Computed values

Experimentally, TeO2 (P41212) has an optical gap of 3.5 eV. At the HSE06 level, TeO2 (tellurium dioxide) (C2/c, no. 15) shows a calculated band gap Eg of 3.44 eV.
According to r2SCAN, GeTa16Mo8Se47 (Cm, no. 8) has a G-modulus of 23 GPa and a Young's modulus E of 56 GPa.
According to r2SCAN+rVV10, KCa13Sb7 (potassium calcium antimonide) (P4/nmm, no. 129) has a mass per unit volume of 3.49 g/cc, an energy relative to competing phases of 40 meV/atom and an energy of cohesion of 3.37 eV/atom.
Measurements on Li4(BH4)(NH2)3 (I213) find a volume of 8.46 Å³/atom (293 K, diffraction). According to r2SCAN, Li4(BH4)(NH2)3 (I2_13, no. 199) has an average volume per atom of 8.0 Å³/atom.
At the r2SCAN level, ScCoGe (scandium cobalt germanide) (P4/nmm, no. 129) shows a G-modulus of 68 GPa and a Young's modulus E of 166 GPa.
According to r2SCAN, CaSiAs2 (I-42d, no. 122) has an average volume per atom of 24.1 Å³/atom.
At the r2SCAN+rVV10 level, Bi2S3 (Fddd) shows a magnetic moment of 0.00 μ_B/atom.
At the r2SCAN level, Pd4Cu3Al9 (P-3m1) shows a mass per unit volume of 6.03 g/cc, an energy relative to competing phases of 18 meV/atom, an energy of cohesion of 4.35 eV/atom and a N(EF) of 0.26 per eV per atom.
Measurements on CuWO4 (P-1) find an ordered moment of 0.67 μB (triclinic cuproscheelite, for Cu). According to r2SCAN+U+rVV10, triclinic copper tungstate has a site magnetic moment (max.) of 0.68 μB, a magnetization of 0.00 T and a FM stabilisation energy against the most favourable competing order of -14 meV per magnetic atom.
According to r2SCAN, TaW2Co2NiB3 (P2_1/c, no. 14) has a mass per unit volume of 13.55 g/cc, an energy relative to competing phases of 0 meV/atom, an energy of cohesion of 6.76 eV/atom and a N(EF) of 0.23 per eV per atom.
According to r2SCAN, Na2Si2O5 (sodium disilicate) (I4cm, no. 108) has a magnetic moment of 0.00 μ_B/atom.
At the HSE06 level, perovskite bismuth indate (Pna2_1, no. 33) shows a calculated band gap Eg of 4.18 eV.
According to r2SCAN, a (100)-oriented surface of ScZr3C4 (scandium zirconium carbide) (Pm-3m, no. 221) has a r2SCAN-calculated energy of nondissociative adsorption of NH3 of -0.84 eV.
At the HSE06 level, KLa2SbTe2 (P-3m1, no. 164) shows a calculated band gap Eg of 1.03 eV.
According to r2SCAN, a (0001)-oriented surface of InTa3S6 (indium tantalum sulfide) (P-62m, no. 189) has a surface formation energy of 0.10 J/m^2.
At the r2SCAN level, the Ti-Ru compound TiRu3 (Pm-3m, no. 221) shows a magnetic moment of 0.00 μ_B/atom.
According to r2SCAN, against HSE06's band edges, Ge on As's site in BiAsO3 (Pna21) has a depth of the donor charge transition level from the CBM of 2.03 eV, an acceptor ionization energy of 2.01 eV and a depth ΔE of the deepest defect level from the closer of Ec and Ev of 2.01 eV.
According to r2SCAN, the Fe-Co-Rh-Pd compound Fe2CoRhPd (I4mm, no. 107) has a site magnetic moment (max.) of 3.24 μB, a magnetization of 1.68 T, a magnitude of the spin polarization at the Fermi level of 54 % and a FM stabilisation energy against the most favourable competing order of 7 meV per magnetic atom.
According to r2SCAN, YBe3N3 (yttrium beryllium nitride) (Pm-3n, no. 223) has an average volume per atom of 8.4 Å³/atom.
At the r2SCAN level, the W-Ru compound WRu7 (P-6m2, no. 187) shows a calculated band gap Eg of 0.00 eV.
At the r2SCAN level, the Ni-In compound NiIn2 (Fddd, no. 70) shows a formation energy from the elements of -0.16 eV/atom.
According to r2SCAN, a neutral Ca-site vacancy in Ca4Rh7As6 (calcium rhodium arsenide) (Im-3m, no. 229) has a M_tot(with vacancy) − M_tot(pristine) of 0.00 μB.
At the r2SCAN level, LiTa(BO3)2 (R-3, no. 148) shows an average volume per atom of 9.8 Å³/atom.
According to r2SCAN, the (211) surface of TiW2Au (P42/mmc) has a workfunction of 4.35 eV.
According to r2SCAN+rVV10, a (112)-oriented surface of V-Ga-Al compound VGaAl2 (I4/mmm, no. 139) has a surface formation energy of 1.46 J/m^2.
As measured, Ag3Sb (Pmmn) has a formation enthalpy of 0.841 kJ/mol (extrapolated from 350–500 K, at 298 K, by a solid-state galvanic cell). At the r2SCAN level, Ag3Sb (Pmmn) shows a formation energy from the elements of 0.04 eV/atom.
At the G0W0@r2SCAN (with r2SCAN's spin-orbit coupling added) level, BeAl6As4Se4 (F-43m) shows a calculated lowest direct G₀W₀ quasiparticle gap including SOC of 2.79 eV and a calculated energy difference between the lowest direct and fundamental quasiparticle gaps (G₀W₀ including spin–orbit coupling) of 0.00 eV.
According to r2SCAN, Fe3InN (Pm-3m) has a site magnetic moment (max.) of 2.30 μB, a magnetization of 0.00 T, a magnitude of the spin polarization at the Fermi level of 0.00 % and a FM stabilisation energy against the most favourable competing order of -16 meV per magnetic atom.
According to HSE06, AgCuMgSiTe4 (Pc, no. 7) has a calculated lowest direct bandgap of 1.87 eV.
According to r2SCAN, a (01-12)-oriented surface of Mg(OH)Br (magnesium hydroxybromide) (P3m1, no. 156) has a surface formation energy of 0.21 J/m^2.
At the r2SCAN level, Cu in an interstitial position in Gd2Cr3O12 (gadolinium chromium oxide) (Fddd, no. 70) (remark: may include the filling of a band) shows an interstitial copper binding energy of 0.16 eV.
According to r2SCAN, NbPtAl (Imma) has a formation energy from the elements of -0.79 eV/atom.